DFT results

formula & space group & case & functional & remark & result & experiment \\
\hline
orthorhombic AgAlCu & Imm2, orthorhombic & (010) slab, 4.8 Å thick film & r²SCAN & - & work function Φ 4.22 eV & - \\
β-sodium disulfide & - & (11-20) slab, 11.3 Å thick film & HSE06@PBE & - & computed E$_{g}$ 2.24 eV & - \\
CrFeSb2 & P-3m1 & - & PET-OMat-S (machine-learned potential) & - & formation energy from the elements 0.06 eV atom⁻¹ & - \\
ordered Cd0.75Hg0.25Se0.125S0.125Te0.75 & R3m, no. 160 & - & PBEsol+D3(BJ) & doubtful: the gap is so narrow that the bands may be inverted & electron band mass 0.03 mₑ & - \\
trigonal PtS$_{4}$Se$_{2}$Sn$_{2}$ & P3m1, trigonal & Se-site Bi (next to 3 Pt), 1 out of 8 & SevenNet-l3i5 (machine-learned potential) & doubtful: it includes the strain energy of another functional's geometry & ΔE$_{sub}$ 0.43 eV & - \\
monoclinic As$_{3}$NbPTa$_{3}$ & C2, monoclinic & - & PET-MAD-S 1.6 (machine-learned potential) & - & cell volume per atom 17.0 Å3/atom & - \\
LaRhGe3 & Fmm2 & neutral Ge-on-Rh antisite, under +1.2% of biaxial strain in the (110) plane (on the ordered crystal's own axes), 25-atom cell, from the pure elements & r²SCAN & doubtful: it includes the strain energy of another functional's geometry & energy of formation 3.34 eV & - \\
tetragonal AlTh$_{2}$ & I4/mcm, tetragonal & (101) slab, 6.7 Å thick film & PBEsol & - & work function Φ 3.31 eV & - \\
Al$_{4}$Sr & - & (100) slab, ≈11 Å thick, Al → Ga substitution at the outermost Al sites & PBEsol & - & electronic density of states near the Fermi level (within about 0.2 eV) 0.390 states/eV per atom & - \\
monoclinic O$_{8}$Si$_{3}$Sn & C2/m, monoclinic & - & PBE & - & lattice parameter along the a axis 8.666 Å; unit-cell edge length b 5.712 Å; unit cell dimension c 4.399 Å; conventional unit cell angle β 91.74 deg & - \\
CdCl2-type CoCl2 & R-3m & sheet, 2 layers & rVV10 & - & computed E$_{g}$ 0.51 eV & CoCl2 (R-3m): band gap 3.9 eV (film, 1 layer, scanning tunnelling spectroscopy at low temperature) \\
rhombohedral GeSbScTe$_{4}$ & R3m, rhombohedral & Sb-site Sn, 1 out of 4 & r2SCAN+rVV10 & - & ΔE$_{sub}$ -0.72 eV & - \\
monoclinic Cd$_{2}$HgSe$_{4}$Zn & Pc, monoclinic & - & Stillinger-Weber (force field) & - & cell volume per atom 26.5 Å3/atom & - \\
monoclinic Al$_{3}$B$_{2}$GaN$_{6}$ & Cm, monoclinic & - & PBEsol & - & reciprocal of the direction-averaged inverse hole effective mass 0.760 mₑ & - \\
rhombohedral GeSi & R-3m, rhombohedral & (11-20) slab, film thickness: 7.9 Å, termination: H & LDA & - & E$_{vac}$ − E$_{VBM}$ 4.70 eV & - \\
SiSn & P3m1 & (11-20) surface, 8.5 Å film, hydrogen-capped & HSE06@PBE & - & computed E$_{g}$ 1.77 eV & - \\
rhombohedral FPSbTl & R3m, rhombohedral & Sb-site Ge, 1 out of 7 & LDA & doubtful & total magnetic moment per cell 0.375 μ_B; highest spin magnetic moment among all atomic sites 0.088 μ_B & - \\
trigonal Al$_{3}$Ga$_{3}$La$_{2}$Pd$_{3}$Pt & P3m1, trigonal & - & PET-MAD-S 1.6 (machine-learned potential) & - & cell volume per atom 18.4 Å3/atom & - \\
triclinic Al$_{6}$InZn$_{3}$ & P1, triclinic & - & MACE-MPA-0 (machine-learned potential) & - & formation energy from the elements 0.08 eV atom⁻¹ & - \\
hcp Re & P63/mmc & Mo substituting for Re, 1 in 36 & r²SCAN & - & electronic density of states near the Fermi level (within about 0.4 eV) 0.810 states/eV per atom & - \\
rhombohedral AsGaInSb & R3m, rhombohedral & (11-20) slab, 8.8 Å thick film & PBE & - & E$_{vac}$ − E$_{VBM}$ 4.72 eV & - \\
Ba4Sr & - & (100) film, about 11 Å thick ({210} on the underlying cubic axes), with Cs for the outermost Ba & revPBE & - & work function Φ 0.52 eV & - \\
trigonal N$_{3}$NbTi$_{2}$ & P-3m1, trigonal & - & MACE-MPA-0 (machine-learned potential) & - & cell volume per atom 10.0 Å3/atom & - \\
orthorhombic C$_{5}$Si$_{4}$Sn & Imm2, orthorhombic & - & revPBE & - & electron band mass 0.29 mₑ & - \\
trigonal HfSSe & P-3m1, trigonal & Hf-site Zr (next to 6 S), 1 out of 8 & PBE0@PBE & - & computed maximum bandgap in the neighbourhood of the Fermi energy 1.822 eV; computed energy separation between the highest filled and lowest empty states 1.822 eV & - \\
Pb2Be2MgS5 & C2/m & (100) surface, 12.9 Å film & PBEsol & - & conduction band minimum below the vacuum level 4.63 eV & - \\
AlBN$_{2}$ & - & B-site Zn in a sheet, 1 out of 8 & HSE06 & - & conduction band minimum below the vacuum level 5.47 eV & - \\
monoclinic C$_{2}$GeSi$_{7}$Sn$_{2}$ & Cm, monoclinic & - & PBEsol & - & formation energy from the elements 0.32 eV atom⁻¹ & - \\
trigonal AlGa$_{3}$N$_{4}$ & P3m1, trigonal & (11-20) slab, 8.0 Å thick film & WC & doubtful: it includes the strain energy of another functional's geometry & surface energy per unit area 2.03 J m⁻² & - \\
cubic AlN$_{4}$Sc$_{3}$ & Pm-3m, cubic & - & MACE-MPA-0+D3(BJ) (machine-learned potential) & doubtful: the cell and its end members may not have kept one structure & formation energy referenced to the Fm-3m phases of ScN and AlN 128.0 meV per atom & - \\
Cd3S2Te & P3m1 & Bi substituting for Te, under -3% of biaxial strain in the (0001) plane (on the ordered crystal's own axes), 1 in 4 & vdW-DF & doubtful: the moment doesn't fit the electron count, so bands are partly filled on this k-mesh & total magnetic moment per cell 0.662 μ_B; highest spin magnetic moment among all atomic sites 0.290 μ_B & - \\
L11 CuNi & - & (11-20) slab, 4.9 Å thick film & MACE-MPA-0 (machine-learned potential) & - & surface energy per unit area 1.99 J m⁻² & - \\